DFT results

ZrMoC₂ [P6̄m2] by PBEsol -> density of states within about 0.2 eV of the Fermi energy 0.200 states/eV per atom, Fermi-surface average of vF 4.361 10⁵ m/s, shear modulus (VRH average) 147.3 GPa, Hill Young's modulus EH 378.6 GPa, c11 508.1 GPa, c12 191.8 GPa
CrB-type nickel monoboride, (001) plane strained biaxially by +3%, remaining dimensions unchanged by r2SCAN -> density of states within about 0.2 eV of the Fermi energy 0.297 states/eV per atom, Fermi-surface average of vF 4.537 10⁵ m/s, intraband plasma frequency ωp (isotropic average) 4.870 eV, direction-averaged resistivity scaling figure of merit (ρ0λ) 11.21 10⁻¹⁶ Ω m², strain-induced change in total energy 26.26 meV atom⁻¹, mean in-plane normal stress in the tension-positive convention 16.52 GPa
zinc-blende ZnO by PW91 -> theoretical minimum direct band gap 0.730 eV; vs experiment: band gap 3.27 eV (zinc blende)
Ti₂NbCN₂ [I4mm] by PBEsol -> density of states within about 0.2 eV of the Fermi energy 0.313 states/eV per atom, shear modulus (VRH average) 199.7 GPa, Hill Young's modulus EH 489.4 GPa, c11 570.7 GPa, c12 227.6 GPa, c13 117.5 GPa
HgH2 [P42/mnm] by PBEsol -> theoretical E_gap 1.63 eV
magnesite (magnesium carbonate), biaxially strained by -0.8% in the (101̄0) plane by PET-MAD-S 1.6 (machine-learned potential) -> mean atomic volume 9.2 A^3/atom; vs experiment: unstrained MgCO3 (R-3c): volume 9.29 Å³/atom (diffraction)
HfSiC₂ [R3m] by PBEsol -> lowest ω_opt(Γ) (< 0 if imaginary) 123.9 cm-1
hcp Re [P63/mmc], at 4 GPa by LDA (VWN) -> density of states within about 0.2 eV of the Fermi energy 0.845 states/eV per atom, Fermi-surface average of vF 5.665 10⁵ m/s
KCuP [P63/mmc] by PET-OMAD-S (machine-learned potential) -> K0 45 GPa
TaPt₂Ga [Fm3̄m] by PBEsol -> formation energy per atom -0.45 eV per atom
NaInSe₂ [R3̄m] by PBEsol (remark: without LO-TO splitting) -> top zone-centre optical mode 200 cm-1
AgCuAl [P3m1] by PBEsol -> K0 121 GPa
dilithium oxide [Fm3̄m] by PBEsol -> mean atomic volume 8.0 A^3/atom; vs experiment: volume 8.18 Å³/atom (diffraction)
NbRuSb [F4̄3m], using the NbFeSb cell parameters by PBEsol -> lowest ω_opt(Γ) (< 0 if imaginary) 235.9 cm-1
AlB2-type HfB2 [P6/mmm] by PBE (remark: without LO-TO splitting) -> top zone-centre optical mode 806 cm-1
KLiTe [P4/nmm] by PBEsol -> formation energy per atom -1.07 eV per atom